Computed values

Q: What does LDA give for AlSnTe3 (P-31m) (+2% biaxial strain in the (0001) plane)?
A: The energy relative to the unstrained cell is 7.654 meV/atom and the mean in-plane stress, positive in tension is 2.001 GPa.

Q: What does MACE-MPA-0 (machine-learned potential) give for TiIrCu (I4mm) (remark: without LO-TO splitting)?
A: The highest zone-center phonon frequency is 232 cm⁻¹.

Task: estimate the r²SCAN result for KTlSSe (I2$_{1}$2$_{1}$2$_{1}$).
Answer: volume 32.1 Å³ per atom

Q: What does r²SCAN give for Cs$_{2}$NaTaTe$_{2}$Se$_{2}$ (C2)?
A: The static dielectric constant is 7.6.

Task: estimate the PET-OMAD-S (machine-learned potential) result for Hg2SeTe (I-42d).
Answer: formation energy -0.16 eV per atom

Q: What does vdW-DF-cx give for NiTaO$_{4}$ (I-4m2)?
A: The density of states within about 0.4 eV of the Fermi level is 0.296 states/eV per atom.

Q: What does HSE give for FeAlF$_{5}$ (Immm)?
A: The net magnetic moment is 0.57 μB per atom.

Task: estimate the MS-B86bl result for MnLi$_{5}$ (Cmmm) (on the lattice of MnPt5).
Answer: density of states within about 0.2 eV of the Fermi level 0.523 states/eV per atom, spin polarisation near the Fermi level -24.91 % and largest spin moment on one atom 4.137 μB

Task: estimate the GGA-PBEsol result for ordered Rb$_{0.2}$Cs$_{0.6}$K$_{0.2}$F (Cm).
Answer: formation energy -2.66 eV per atom

Task: estimate the BEEF-vdW result for CuHg2InSe4 (I-4).
Answer: lowest optical phonon at the zone centre (negative if imaginary) 26.36 cm⁻¹

Task: estimate the HSE result for KInO2 (P63/mmc) (+1% biaxial strain in the (11-20) plane).
Answer: computed smallest direct gap 3.697 eV, energy relative to the unstrained cell 1.702 meV/atom and mean in-plane stress, positive in tension 1.857 GPa

Q: What does PET-OMAD-S (machine-learned potential) give for ZrScRh10 (C2/m)?
A: The volume is 14.3 Å³ per atom.

Task: estimate the r²SCAN+D4 result for ordered GaTe$_{0.5}$S$_{0.5}$ (P6$_{3}$mc) (+2.4% biaxial strain in the (0001) plane).
Answer: energy relative to the unstrained cell 9.416 meV/atom and mean in-plane stress, positive in tension 2.400 GPa

Task: estimate the r²SCAN result for Sr$_{2}$ZnPAs (Cmc2$_{1}$).
Answer: mean electron effective mass 0.18 electron masses

Q: What does GGA-PBEsol give for WPd3Cu2 (P4/mmm)?
A: The elastic constant C33 is 238.1 GPa, the elastic constant C44 is 127.4 GPa, the Drude plasma energy (mean over directions) is 5.345 eV, the Drude plasma energy (in the basal plane) is 5.527 eV, the Drude plasma energy (along c) is 4.958 eV and the resistivity times mean free path, ρλ (mean over directions) is 9.460 10⁻¹⁶ Ω m².

Task: estimate the HSE result for ordered Hg$_{0.25}$Zn$_{0.75}$Se (P-43m) (remark: without LO-TO splitting).
Answer: highest zone-center phonon frequency 204 cm⁻¹

Q: What does PET-OMat-S (machine-learned potential) give for ordered Mg$_{0.25}$Hg$_{0.5}$Zn$_{0.25}$Te$_{0.75}$S$_{0.25}$ (Cm)?
A: The transverse speed of sound in a polycrystal is 1.623 km/s and the elastic Debye temperature is 171.4 K.

Q: What does PET-OMAD-S (machine-learned potential) give for AlPS$_{2}$Te$_{2}$ (P1)?
A: The elastic Debye temperature is 184.7 K.

Task: estimate the GGA-PBEsol result for Cu$_{3}$Sn (I4/mmm).
Answer: density of states within about 0.2 eV of the Fermi level 0.237 states/eV per atom, mean Fermi velocity 9.821 10⁵ m/s, Drude plasma energy (mean over directions) 7.675 eV, Drude plasma energy (in the basal plane) 7.789 eV, Drude plasma energy (along c) 7.442 eV and resistivity times mean free path, ρλ (mean over directions) 9.141 10⁻¹⁶ Ω m²

Task: estimate the PET-MAD-S 1.6 (machine-learned potential) result for CaMg$_{2}$S$_{3}$ (P-3m1).
Answer: lowest optical phonon at the zone centre (negative if imaginary) 132.5 cm⁻¹, mean lattice thermal conductivity at 300 K 8.679 W/(m K), lattice thermal conductivity across the c axis at 300 K 8.727 W/(m K), lattice thermal conductivity along the c axis at 300 K 8.584 W/(m K) and mean lattice thermal conductivity at 300 K with a single isotope of each element 8.996 W/(m K)

Q: What does r²SCAN+D3(BJ) give for ZnGa$_{2}$SnO$_{6}$ (P-3m1)?
A: The volume is 11.6 Å³ per atom.

Task: estimate the GGA-PBEsol result for BaScAgTe$_{2}$Se (Cmcm).
Answer: formation energy -1.26 eV per atom

Task: estimate the PBEsol+DMFT result for K2RhO2F (P-3m1).
Answer: largest lasting moment of a d shell in the paramagnet 0.000 μB and largest instantaneous moment of a d shell 1.025 μB

Q: What does DD-PBE0 give for scheelite-type CaMoO$_{4}$?
A: The computed band gap is 5.80 eV.
Measurements on it find a band gap of 4.5 eV (tetragonal scheelite, single crystal, optical absorption).